{"compound": "VNa3Te4", "space_group": "R3m, rhombohedral", "system": "pressurized to 6 GPa", "method": "r²SCAN", "remark": "doubtful: the gap is so narrow that the bands may be crossed or inverted", "calculated E_g^dir [eV]": 0.054}
{"compound": "SbN9", "space_group": "R-3, rhombohedral", "method": "HSE12s", "calculated E_g^dir [eV]": 3.928, "median optical transition energy E_med [eV]": 6.854}
{"compound": "Bi3Al7As2Sb2", "space_group": "R3m, rhombohedral", "method": "MS-PBEl", "calculated E_g^dir [eV]": 0.204}
{"compound": "SbGaF6", "space_group": "R-3, rhombohedral", "method": "r2SCAN+D3(BJ)", "calculated E_g^dir [eV]": 4.460}
{"compound": "CH3N3O2Se", "space_group": "P-1, triclinic", "system": "pressurized to 4 GPa", "method": "r2SCAN+D3(BJ)", "calculated E_g^dir [eV]": 3.912}
{"compound": "delafossite CuScO2", "space_group": "R-3m, rhombohedral", "system": "(0001)-plane biaxial strain: +3%", "measured": "unstrained CuScO2 (3-layer polytype, R-3m): optical gap 3.88 eV (powder, UV-vis absorption spectra)", "method": "PBEsol+U", "calculated E_g^dir [eV]": 2.763}
{"compound": "BeLi2SiTe4", "space_group": "P1, triclinic", "method": "HSE", "calculated E_g^dir [eV]": 1.392}
{"compound": "MgC2", "space_group": "P4_2/mnm, tetragonal", "method": "r2SCANh", "calculated E_g^dir [eV]": 3.931}
{"compound": "GaBN2", "space_group": "C2/m, monoclinic", "system": "using the AlBN2 cell parameters", "method": "rev-vdW-DF2", "calculated E_g^dir [eV]": 2.488}
{"compound": "C14H12O8S4", "space_group": "P-1, triclinic", "method": "EV93", "calculated E_g^dir [eV]": 1.027}
{"compound": "In2Al3As3Sb2", "space_group": "Imm2", "system": "+1.5% biaxial strain in the (001) plane, other dimensions held", "method": "MS0", "calculated E_g^dir [eV]": 0.659}
{"compound": "Be2Cd3STe4", "space_group": "Cm, monoclinic", "method": "HISS", "calculated E_g^dir [eV]": 2.338}
{"compound": "La6O6SeS2", "space_group": "P-31m, trigonal", "method": "HSE", "calculated E_g^dir [eV]": 3.984}
{"compound": "CuGaTi2O6", "space_group": "R3", "method": "HSE", "calculated E_g^dir [eV]": 2.131}
{"compound": "C12H4Cl4S4", "space_group": "P21/c", "system": "at 1 GPa", "method": "r2SCAN+D3(BJ)-ATM", "calculated E_g^dir [eV]": 2.353}
{"compound": "Al3Ga5P8", "space_group": "Amm2, orthorhombic", "system": "-3% uniaxial deformation along [001], cell otherwise fixed", "method": "SOGGA", "calculated E_g^dir [eV]": 1.098}
{"compound": "NbLi7O6", "space_group": "R3, rhombohedral", "method": "LDA", "calculated E_g^dir [eV]": 4.003}
{"compound": "ZnCd2Mg2Te5", "space_group": "Imm2, orthorhombic", "method": "r2SCAN0", "calculated E_g^dir [eV]": 3.137, "median optical transition energy E_med [eV]": 6.399}
{"compound": "PdN2F14", "space_group": "I4/m, tetragonal", "system": "+4.5% (001) biaxial strain, out-of-plane dimension fixed", "method": "DD-RSH-CAM", "calculated E_g^dir [eV]": 9.836}
{"compound": "scheelite-type HfGeO4", "method": "r²SCAN", "calculated E_g^dir [eV]": 5.063}
{"compound": "MoBa2O5", "space_group": "I4mm, tetragonal", "method": "GW (G0W0 from HSE06)", "calculated E_g^dir [eV]": 5.487}
{"compound": "C9H8BrNO", "space_group": "P-1, triclinic", "method": "optPBE-vdW", "calculated E_g^dir [eV]": 2.881}
{"compound": "La2Zr2S7", "space_group": "Fd-3m", "method": "HSE", "calculated E_g^dir [eV]": 2.293}
{"compound": "AuLiH2S2", "space_group": "Pm, monoclinic", "method": "HSE06@PBE", "calculated E_g^dir [eV]": 1.665}